- Sr$_{2}$Mg$_{2}$SiGe (space group Pmc2$_{1}$): optPBE-vdW shear modulus (Hill average) 32.14 GPa, Young's modulus (Hill average) 77.01 GPa, highest zone-centre vibration of the computed cell 258.9 cm⁻¹, Poisson's ratio (Hill average) 0.198, longitudinal speed of sound in a polycrystal 4.950 km/s, transverse speed of sound in a polycrystal 3.037 km/s
- NaInHfF6 (space group P312): PET-MAD-S 1.6 (machine-learned potential) shear modulus (Hill average) 8.86 GPa, Young's modulus (Hill average) 23.80 GPa, elastic constant C11 43.08 GPa, elastic constant C12 29.46 GPa, elastic constant C13 13.63 GPa, elastic constant C33 35.09 GPa
- In$_{2}$GaNSb$_{2}$ (space group P-4m2): PET-OMat-S (machine-learned potential) shear modulus (Hill average) 20.63 GPa, Young's modulus (Hill average) 54.88 GPa, elastic constant C11 80.76 GPa, elastic constant C12 42.49 GPa, elastic constant C13 42.67 GPa, elastic constant C33 69.29 GPa
- TaCuSn (space group P6$_{3}$/mmc): PET-OMAD-S (machine-learned potential) shear modulus (Hill average) 47.63 GPa, Young's modulus (Hill average) 129.6 GPa, Poisson's ratio (Hill average) 0.360, longitudinal speed of sound in a polycrystal 4.231 km/s, transverse speed of sound in a polycrystal 1.977 km/s, elastic Debye temperature 260.3 K
- TiRuRh2 (space group P4/mmm): MACE-MPA-0 (machine-learned potential) shear modulus (Hill average) 105.9 GPa, Young's modulus (Hill average) 275.0 GPa, elastic constant C11 315.6 GPa, elastic constant C12 186.9 GPa, elastic constant C13 174.7 GPa, elastic constant C33 343.7 GPa
- In$_{3}$Ga$_{2}$P$_{2}$Sb$_{3}$ (space group C2): PBEsol shear modulus (Hill average) 29.20 GPa, Young's modulus (Hill average) 74.43 GPa, Poisson's ratio (Hill average) 0.275, Vickers hardness (empirical estimate) 4.409 GPa, longitudinal speed of sound in a polycrystal 4.182 km/s, transverse speed of sound in a polycrystal 2.331 km/s
- chalcopyrite copper indium selenide (space group I-42d): PBEsol shear modulus (Hill average) 22.49 GPa, Young's modulus (Hill average) 60.29 GPa, elastic constant C11 80.53 GPa, elastic constant C12 54.03 GPa, elastic constant C13 54.13 GPa, elastic constant C33 81.28 GPa [experiment: shear modulus = 21.81 GPa (polycrystal, 295 K, from pulse-echo speeds of sound), Young's modulus = 68.8 GPa (chalcopyrite, ultrasound)]
- rock-salt potassium bromide (space group Fm-3m): PBEsol shear modulus (Hill average) 8.15 GPa, Young's modulus (Hill average) 20.81 GPa, elastic constant C11 36.90 GPa, elastic constant C12 4.79 GPa, elastic constant C44 4.99 GPa, Poisson's ratio (Hill average) 0.276 [experiment: shear modulus = 7.2 GPa (rocksalt), Young's modulus = 27 GPa, C11 = 34.2 GPa (NaCl structure, 298 K, adiabatic), C12 = 5.8 GPa (adiabatic), C44 = 5 GPa (NaCl type, single crystal), Poisson's ratio = 0.28 (polycrystal, 298 K)]
- Nb$_{2}$BAs (space group P6$_{3}$/mmc): PET-OMAD-S (machine-learned potential) shear modulus (Hill average) 112.5 GPa, Young's modulus (Hill average) 279.6 GPa, elastic constant C11 283.4 GPa, elastic constant C12 99.81 GPa, elastic constant C13 139.1 GPa, elastic constant C33 316.7 GPa
- Ga$_{2}$Al$_{2}$P$_{3}$Sb (space group Cm): PET-OMat-S (machine-learned potential) shear modulus (Hill average) 39.59 GPa, Young's modulus (Hill average) 99.14 GPa, highest zone-centre vibration of the computed cell 432.0 cm⁻¹, Poisson's ratio (Hill average) 0.252, Vickers hardness (empirical estimate) 5.978 GPa, longitudinal speed of sound in a polycrystal 5.686 km/s
- Cd$_{3}$HgS$_{3}$Te (space group Pmm2): PET-MAD-S 1.6 (machine-learned potential) shear modulus (Hill average) 16.08 GPa, Young's modulus (Hill average) 43.82 GPa, Poisson's ratio (Hill average) 0.362, longitudinal speed of sound in a polycrystal 3.615 km/s, transverse speed of sound in a polycrystal 1.680 km/s, elastic Debye temperature 186.1 K
- Mo$_{6}$RhCu (space group Pm-3): MACE-MPA-0 (machine-learned potential) shear modulus (Hill average) 84.61 GPa, Young's modulus (Hill average) 230.7 GPa, elastic constant C11 449.1 GPa, elastic constant C12 196.5 GPa, elastic constant C44 64.38 GPa, Poisson's ratio (Hill average) 0.363
- AgCdAsO4 (space group I-4): MACE-MPA-0 (machine-learned potential) shear modulus (Hill average) 12.47 GPa, Young's modulus (Hill average) 33.28 GPa, elastic constant C11 53.29 GPa, elastic constant C12 37.67 GPa, elastic constant C13 24.13 GPa, elastic constant C33 36.79 GPa
- KCdSbCl$_{6}$ (space group P312): SevenNet-0+D3(BJ) (machine-learned potential) shear modulus (Hill average) 4.53 GPa, Young's modulus (Hill average) 12.60 GPa, elastic constant C11 30.87 GPa, elastic constant C12 22.70 GPa, elastic constant C13 14.18 GPa, elastic constant C33 19.13 GPa
- BeMg$_{3}$Te$_{3}$S (space group Cm): PET-OMat-S (machine-learned potential) shear modulus (Hill average) 18.31 GPa, Young's modulus (Hill average) 48.11 GPa, Poisson's ratio (Hill average) 0.314, longitudinal speed of sound in a polycrystal 4.293 km/s, transverse speed of sound in a polycrystal 2.236 km/s, elastic Debye temperature 244.9 K
- ruthenium monoboride (RuB) (space group Immm): PET-OMAD-S (machine-learned potential) shear modulus (Hill average) 122.0 GPa, Young's modulus (Hill average) 320.6 GPa, energy relative to the P-6m2 structure 22.27 meV/atom, Poisson's ratio (Hill average) 0.314, longitudinal speed of sound in a polycrystal 6.997 km/s, transverse speed of sound in a polycrystal 3.647 km/s
- WSeCl$_{4}$ (space group P-1): rVV10 shear modulus (Hill average) 6.96 GPa, Young's modulus (Hill average) 17.92 GPa, Poisson's ratio (Hill average) 0.287
- Cs$_{2}$Rb$_{2}$Br$_{3}$I (space group Cmmm): PET-OMAD-S (machine-learned potential) shear modulus (Hill average) 5.34 GPa, Young's modulus (Hill average) 14.01 GPa, highest zone-centre vibration of the computed cell 90.37 cm⁻¹, energy of mixing from Rb4Br3I and Cs4Br3I in the Cmmm structure 5.080 meV/atom, Poisson's ratio (Hill average) 0.312, longitudinal speed of sound in a polycrystal 2.311 km/s
- GaAlNAs (space group Pmn21): MACE-MPA-0 (machine-learned potential) shear modulus (Hill average) 33.94 GPa, Young's modulus (Hill average) 88.92 GPa, Poisson's ratio (Hill average) 0.310, Vickers hardness (empirical estimate) 5.125 GPa, longitudinal speed of sound in a polycrystal 5.141 km/s, transverse speed of sound in a polycrystal 2.698 km/s
- PtN$_{2}$O$_{2}$ (space group R-3m): LDA (remark: doubtful: it relaxed to a cell whose proportions differ from the given one's by over 8%) shear modulus (Hill average) 21.56 GPa, Young's modulus (Hill average) 57.76 GPa, elastic constant C11 233.6 GPa, elastic constant C12 70.89 GPa, elastic constant C13 23.66 GPa, elastic constant C33 39.06 GPa
- B$_{2}$Al$_{2}$NAs$_{3}$ (space group C2): PBEsol shear modulus (Hill average) 72.84 GPa, Young's modulus (Hill average) 182.5 GPa, highest zone-centre vibration of the computed cell 841.5 cm⁻¹, Poisson's ratio (Hill average) 0.253, longitudinal speed of sound in a polycrystal 7.026 km/s, transverse speed of sound in a polycrystal 4.042 km/s
- SbAsSSe$_{2}$ (space group C2/m): rVV10 shear modulus (Hill average) 23.55 GPa, Young's modulus (Hill average) 59.10 GPa, highest zone-centre vibration of the computed cell 227.5 cm⁻¹, Poisson's ratio (Hill average) 0.255
- InAl4P5 (space group Imm2): PET-OMat-S (machine-learned potential) shear modulus (Hill average) 43.44 GPa, Young's modulus (Hill average) 109.8 GPa, Poisson's ratio (Hill average) 0.264, Vickers hardness (empirical estimate) 6.560 GPa, longitudinal speed of sound in a polycrystal 6.867 km/s, transverse speed of sound in a polycrystal 3.890 km/s
- NbRu$_{7}$ (space group Fmm2): PET-MAD-S 1.6 (machine-learned potential) shear modulus (Hill average) 110.1 GPa, Young's modulus (Hill average) 286.2 GPa, Poisson's ratio (Hill average) 0.300, longitudinal speed of sound in a polycrystal 5.697 km/s, transverse speed of sound in a polycrystal 3.047 km/s, elastic Debye temperature 420.3 K